Computed values

Formula, Symmetry, Case, experimental value, Method, Remark, Result
CaCu5-type LaNi5, P6/mmm, at 8 GPa, -, LDA, -, density of electronic states g(E) within roughly 0.2 eV on either side of the Fermi level 1.134 states/eV per atom; maximum spin magnetic moment on a single atom 0.000 μB
monoclinic WMo3O12, Pm, -, -, LDA, doubtful: it includes the strain energy of another functional's geometry, formation energy -2.24 eV per atom
InGaSn2O6, R3, -, -, SevenNet-0 (machine-learned potential), -, isotropic shear modulus μ (Hill approximation) 45.37 GPa; E_VRH 122.8 GPa; elastic stiffness constant C11 219.1 GPa; elastic stiffness constant C12 129.9 GPa; elastic stiffness constant C13 99.76 GPa; elastic stiffness constant C33 177.2 GPa
wurtzite CdSe, P6_3mc, -, volume = 28.05 Å³/atom (diffraction), LDA, -, cell volume per atom 27.3 Å³ per atom
trigonal Au2CuSn, P3m1, -, -, GGA-PBE, doubtful, average Fermi velocity 8.613 10⁵ m/s
InBP2, P3m1, -, -, WC, -, formation energy 0.14 eV per atom
MnTiCl6, -, freestanding sheet, -, PBE+D2, -, E_vac − E_VBM 6.25 eV
Li3PS4, Pmn21, -, -, PBE+D3, -, computed Eg (direct) 2.791 eV
tetragonal YScN2, I4_1/amd, -, -, LDA, -, formation energy -2.22 eV per atom
V2S3Se, P-6m2, P-6m2 order with 20% unlike pairs, -, LDA, -, magnetic moment per atom 0.16 μB/atom
KCoO4, I41/a, on the lattice of KRuO4, -, AM05, -, maximum spin magnetic moment on a single atom 0.869 μB
orthorhombic Pb2ZrTiO6, Pmm2, "biaxial ε∥ = -0.5%, (001) plane", -, MACE-MPA-0 (machine-learned potential), doubtful: it relaxed to a cell whose proportions differ from the given one's by over 8%, strain-induced change in total energy 0.138 meV per atom; average in-plane stress (tensile positive) -0.290 GPa
tetragonal AlSi2NbO8, I-4m2, -, -, GGA-PBE, -, computed Eg (direct) 3.453 eV
InAlO3, Pm-3m, on the lattice of LaAlO3, -, GGA-PBE, -, density of electronic states g(E) within roughly 0.2 eV on either side of the Fermi level 0.301 states/eV per atom
Ge2BiSbTe5, R3m, -, -, rev-vdW-DF2, -, cell length a 4.261 Å; lattice parameter c 53.66 Å; density 6.579 g/cm3; average nearest-neighbor distance 2.973 Å; distance from bismuth to the closest atom in its first coordination shell 3.084 Å; maximum distance from Bi to its first-shell neighbors 3.211 Å
orthorhombic Fe5Pt3, Cmmm, -, -, GGA-PBE, -, cell volume per atom 13.5 Å³ per atom
tetragonal InAlP2, P-4m2, "biaxial ε∥ = -1%, (001) plane", "Al0.5In0.5P (alloy, F-43m): smallest direct gap = 2.69 eV (film, 5 K)", PBEsol0, -, computed band gap 2.80 eV
Li2BaTa2O7, I4/mmm, +0.75% uniaxial strain along [110], -, PET-OMat-S (machine-learned potential), -, cell volume per atom 12.5 Å³ per atom
Mo3WS8, -, "freestanding sheet, biaxial strain ε∥ = +1.6%", -, LDA, -, computed band gap 1.57 eV
orthorhombic InGaAsBi, Pmm2, with the lattice vectors of InGaAsSb, -, MS2, doubtful, density of electronic states g(E) within roughly 0.2 eV on either side of the Fermi level 0.050 states/eV per atom
cubic GeSiO4, F-43m, -, -, LDA, -, Poisson's ratio (Hill) 0.355; aggregate compressional wave velocity VP 8.751 km s⁻¹; polycrystalline transverse sound velocity 4.148 km s⁻¹; elastic Debye temperature θD 527.7 K
rock-salt NaI, -, under an applied pressure of 4 GPa, NaI (Fm-3m) at ambient pressure: volume = 33.90 Å³/atom (diffraction), GGA-PBE, -, cell volume per atom 29.3 Å³ per atom
Ti3SiO8, C2/m, +2% biaxial strain in the (001) plane, -, GFN1-xTB (tight binding), -, computed Eg (direct) 1.395 eV
Fe2Co3Au3, Pmmm, at 16 GPa, -, GGA-PBEsol, -, magnetic moment per atom 1.34 μB/atom